Simulation summary

With DFT-LDA, we obtain for Sc4CdSnC2 in P-6m2 an average volume per atom of 17 Å3/atom.
Calculations on thorium titanate in C2/c, No. 15 ([010] axis strained uniaxially by -1%) with GGA-PBEsol yield an average volume per atom of 12 Å3/atom. Experimentally, unstrained ThTi2O6 (C2/c) has a volume of 12.07 Å³/atom (diffraction).